Calculated properties

We ran PET-OMat-S (machine-learned potential) on Nb<sub>2</sub>MoZn (space group P4/mmm) and found that its volume is 16.7 Å³/atom.
When CaHfN2 (space group R-3m) is calculated with PBEsol, the volume is 12.8 Å³/atom.
When Zn<sub>2</sub>Pb<sub>3</sub>Te<sub>5</sub> (space group I-4m2) is calculated with PBEsol, the volume is 37.6 Å³/atom.
When ZrTe (space group I41md) is calculated with MACE-MPA-0 (machine-learned potential), the volume is 23.8 Å³/atom. Experiment gives ZrTe (P-6m2) a volume of 23.63 Å³/atom (diffraction).
We ran PBEsol on B2 rhodium aluminide ((111) in-plane biaxial strain of -1%) and found that its volume is 13.0 Å³/atom.
When Ta<sub>4</sub>Cr<sub>3</sub> (space group P6/mmm) (under uniaxial strain of +3.6% in the [0001] direction) is calculated with HISS+SOC, the volume is 15.5 Å³/atom.
When MnAl (manganese aluminum) (space group Pm-3m) ((111) in-plane biaxial strain of +1%) is calculated with SCAN+rVV10, the volume is 14.0 Å³/atom.
When KTlZn<sub>2</sub>F<sub>6</sub> (space group Fm-3m) is calculated with r2SCAN, the volume is 13.7 Å³/atom.
We ran GFN1-xTB (tight binding) on Al4PAs3 (space group P-4m2) (+1% biaxial strain in the (001) plane) and found that its volume is 21.7 Å³/atom.
We ran r2SCAN+SOC on Pd<sub>3</sub>In (space group Pm-3m) and found that its volume is 16.0 Å³/atom.
We ran PET-MAD-S 1.6 (machine-learned potential) on TiAl2 (space group Cmmm) (-1% biaxial strain in the (100) plane) and found that its volume is 15.5 Å³/atom. Experimentally, unstrained TiAl2 (Cmmm) has a volume of 16.09 Å³/atom (diffraction).
When MgHfN2 (space group R-3m) is calculated with HSE06, the volume is 11.1 Å³/atom.
When SnPbGe<sub>2</sub>Si<sub>2</sub> (space group P-1) is calculated with MACE-MPA-0 (machine-learned potential), the volume is 26.4 Å³/atom.
When Hf<sub>2</sub>ZrSnSe<sub>8</sub> (space group C2/m) is calculated with r2SCAN+rVV10, the volume is 25.8 Å³/atom.
We ran r2SCAN on CuSnBi (space group F-43m) and found that its volume is 24.3 Å³/atom.
When Li<sub>2</sub>InAsS<sub>4</sub> (space group I-42m) is calculated with PET-MAD-S 1.6 (machine-learned potential), the volume is 22.0 Å³/atom.
When Fr2AgGaF6 (space group Fm-3m) (+0.75% biaxial strain in the (111) plane) is calculated with HSE03, the volume is 18.4 Å³/atom.
When CuSb2 (space group Pnnm) is calculated with SevenNet-0 (machine-learned potential) (remark: doubtful: it relaxed to a cell whose proportions differ from the given one's by over 8%), the volume is 23.1 Å³/atom.
We ran MACE-MPA-0+D3(BJ) (machine-learned potential) on ZnScGaSeS<sub>2</sub>Te (space group P1) and found that its volume is 25.3 Å³/atom.
We ran PBEsol on Y<sub>3</sub>As<sub>2</sub>Bi (space group P-3m1) ((0001) in-plane biaxial strain of -1.6%) and found that its volume is 25.3 Å³/atom.
We ran r2SCAN+D3(BJ) on ordered Hf<sub>0.5</sub>Ti<sub>0.5</sub>SeTe (space group Pm) ((100) in-plane biaxial strain of +1.5%) and found that its volume is 26.9 Å³/atom.
We ran rev-vdW-DF2 on pyrite iridium oxide and found that its volume is 9.9 Å³/atom. Experiment gives IrO2 (P42/mnm) a volume of 10.68 Å³/atom (diffraction).
We ran SevenNet-0+D3(BJ) (machine-learned potential) on LiGaSn2O6 (space group R3) and found that its volume is 11.1 Å³/atom.
We ran PET-MAD-S 1.6+D3(BJ) (machine-learned potential) on ordered KNa<sub>0.5</sub>Li<sub>0.5</sub>S<sub>0.5</sub>Se<sub>0.5</sub> (space group Pmm2) ((100) in-plane biaxial strain of +1%) and found that its volume is 24.8 Å³/atom.
When 6H-SiC (space group P63mc) is calculated with MEAM (force field), the volume is 10.4 Å³/atom. Measurements on it find a volume of 10.36 Å³/atom (6-layer polytype, diffraction).
We ran PBEsol on Ta<sub>2</sub>HfAsP<sub>2</sub> (space group Amm2) and found that its volume is 16.7 Å³/atom.
We ran BEEF-vdW on Sc3AsS2Se4 (space group Cm) and found that its volume is 24.7 Å³/atom.
When MgHg2SeTe2 (space group P3m1) is calculated with LDA, the volume is 31.2 Å³/atom.
When ordered Hf<sub>0.5</sub>Ti<sub>0.5</sub>S<sub>0.5</sub>Se<sub>1.5</sub> (space group P3m1) (under 1.5 GPa) is calculated with rVV10, the volume is 22.6 Å³/atom.
When Nb<sub>5</sub>Pb<sub>3</sub> (space group Cmmm) is calculated with PET-MAD-S 1.6 (machine-learned potential), the volume is 20.4 Å³/atom.
When Nb<sub>2</sub>Ni (space group I4/mcm) ((100) in-plane biaxial strain of +2.4%) is calculated with MACE-MPA-0 (machine-learned potential), the volume is 16.2 Å³/atom.
We ran SCAN on HfTaSi (space group P4/nmm) and found that its volume is 17.4 Å³/atom.